- B₇N₈Sc in Imm2: PBE+D3(BJ) ρ_calc 2.542 g cm⁻³, ⟨d_NN⟩ 1.497 angstrom, lattice parameter a 2.605 angstrom, b 24.95 angstrom, c 4.678 angstrom, average distance from the Sc site to its 3 nearest neighbors 1.744 angstrom
- BCd₂O₆V in R3: DFT-PBEsol ρ_calc 5.680 g cm⁻³, ⟨d_NN⟩ 1.679 angstrom, lattice parameter a 5.062 angstrom, c 15.12 angstrom, average distance from the Cd site to its 6 nearest neighbors 2.305 angstrom
- GaInNAs in R3m, at 3 GPa: optB88-vdW electronic DOS in a window of about ±0.2 eV centered on the Fermi energy 0.241 states/eV per atom
- TiRu3Al6 in Amm2: DFT-PBEsol V/N 14.0 Å3/atom
- magnesium silicon nitride (MgSiN₂) in P6̄m2, on the lattice of MgGeN2: DFT-PBEsol ⟨d_NN⟩ 2.024 angstrom, average distance from the Si site to its 5 nearest neighbors 2.042 angstrom
- hafnium phosphide (HfP) in Fm3̄m: PET-OMAD-S (machine-learned potential) V/N 17.4 Å3/atom
- PbHg4S5 in Imm2, +1% biaxial strain in the (100) plane: DFT (LDA) V/N 25.8 Å3/atom
- CaLaScO4 in I4mm: DFT-PBEsol V/N 14.4 Å3/atom
- Ca₂HfO₆Sn in I4/m: DFT-PBE formation enthalpy -2.78 eV/atom
- L12 Al₃Lu, on the lattice of LuGa3: DFT-r2SCAN polycrystalline Poisson's ratio ν (Hill average) 0.168, polycrystalline longitudinal sound velocity 5.610 km/s, isotropic aggregate V_S 3.543 km/s, elastic Debye temperature θ_D 442.4 K
- mercury sulfide (HgS) in P3₂21: DFT-PBE (remark: doubtful) V/N 28.0 Å3/atom; vs expt.: volume 23.55 Å³/atom (diffraction)
- iron diantimonide (FeSb₂) in Pnnm, -2.25% biaxial strain in the (010) plane: DFT-PBEsol V/N 18.6 Å3/atom; vs expt.: unstrained FeSb2 (Pnnm): volume 20.32 Å³/atom (diffraction)
- CuPt-ordered GaInP₂ in R3m, +1% uniaxial strain along [0001]: HSE06@PBE computed band gap 1.42 eV; vs expt.: unstrained Ga0.5In0.5P (CuPt-ordered, R3m): band gap 1.85 eV (298 K, ordered alloy, smallest gap observed)
- bismuth niobate (BiNbO₄) in Cmmm: DFT-PBEsol computed direct band gap 1.290 eV; vs expt.: BiNbO4 (P-1): band gap 3.36 eV (powder, diffuse reflectance)
- beta-silicon nitride in P6₃/m, +2% biaxial strain in the (10-10) plane: DFT-PBE c 2.984 angstrom, ρ_calc 3.055 g cm⁻³, ⟨d_NN⟩ 1.752 angstrom, shortest Si–X distance (X in the first shell) 1.745 angstrom, first-shell Si bond distance (max.) 1.773 angstrom, (101̄0) out-of-plane strain -1.415 %; vs expt.: unstrained Si3N4 (β (hP14), P63/m): a = 7.608, c = 2.911 Å; unstrained Si3N4 (β, P63/m): density 3.2 g/cm³ (whisker)
- Ga3PAsSb in P3m1: MS2 (remark: doubtful: it includes the strain energy of another functional's geometry) formation enthalpy -0.23 eV/atom